Computed values

[DFT (LDA)] CdHgTe2 (space group P3m1), +1.5% biaxial strain in the (0001) plane: mean atomic volume = 34.4 Å3/atom
[vdW-DF] TaMoP2Cl2 (space group P-6m2): mean atomic volume = 19.6 Å3/atom
[LAK] PbHgSe2 (space group P4/mmm), at 1.5 GPa: mean atomic volume = 28.0 Å3/atom
[r²SCAN+D3(BJ)-ATM] TiSnTe4 (space group P2/m), +1% uniaxial strain along [010]: mean atomic volume = 30.7 Å3/atom
[DFT (PBEsol)] HfMoSi (space group Pnma): mean atomic volume = 16.2 Å3/atom
[DFT (PBE)] LiCuBi2S6 (space group R3), under biaxial strain of +2.4% in the (0001) plane: mean atomic volume = 23.1 Å3/atom
[MACE-MPA-0 (machine-learned potential)] W2MoO9 (space group Cmmm), uniaxial [001] strain of +0.75%: mean atomic volume = 15.7 Å3/atom
[rev-vdW-DF2] alpha-SnS (space group Pnma): mean atomic volume = 24.6 Å3/atom [experiment: volume 24.19 Å³/atom (diffraction)]
[DFT (r2SCAN)] KSc2TaO6 (space group P4mm): mean atomic volume = 12.8 Å3/atom
[DFT (PBE)] InGa2AlO6 (space group Cm), -1.6% biaxial strain in the (001) plane: mean atomic volume = 11.3 Å3/atom
[DFT (PBE)] Y2Sc2InN5 (space group R3m), under biaxial strain of -3% in the (11-20) plane: mean atomic volume = 12.6 Å3/atom
[rigid-ion Morse (force field)] Ba2SrTi3O9 (space group P3m1) (remark: doubtful): mean atomic volume = 12.6 Å3/atom
[DFT (PBE)] beta-Li3AsO4, under biaxial strain of +1% in the (001) plane: mean atomic volume = 11.0 Å3/atom
[DFT (PBEsol)] M'-YTaO4 (space group P2/c), starting from the P2/c structure: mean atomic volume = 12.1 Å3/atom [experiment: volume 12.22 Å³/atom (diffraction)]
[DFT (PBEsol)] RuSi2 (space group Fm-3m): mean atomic volume = 14.9 Å3/atom
[DFT (PBEsol)] CsPt2S3 (space group R-3m): mean atomic volume = 25.3 Å3/atom
[DFT (PBEsol)] Cu: mean atomic volume = 11.3 Å3/atom [experiment: volume 11.49 Å³/atom (180 K, diffraction)]
[DFT (PBE)] NbW3C4 (space group Imm2), under biaxial strain of +3% in the (100) plane: mean atomic volume = 11.3 Å3/atom
[PET-OMAD-S (machine-learned potential)] Nb5Al2C3 (space group R-3m): mean atomic volume = 13.7 Å3/atom
[MACE-MPA-0 (machine-learned potential)] Ba2TiSnO6 (space group Amm2): mean atomic volume = 14.1 Å3/atom
[DFT (PBEsol)] PbZnO2 (space group P4/nmm), under biaxial strain of +3% in the (001) plane: mean atomic volume = 18.2 Å3/atom
[DFT (PBE)] BaSrZrTiO6 (space group F-43m): mean atomic volume = 13.8 Å3/atom
[SevenNet-l3i5 (machine-learned potential)] Mg2CdZnO4 (space group P4mm): mean atomic volume = 11.1 Å3/atom
[DFT (PBE)] LaScO3 (space group P3m1), at p = 12 GPa: mean atomic volume = 13.0 Å3/atom [experiment: LaScO3 (Pnma) at ambient pressure: volume 13.31 Å³/atom (diffraction)]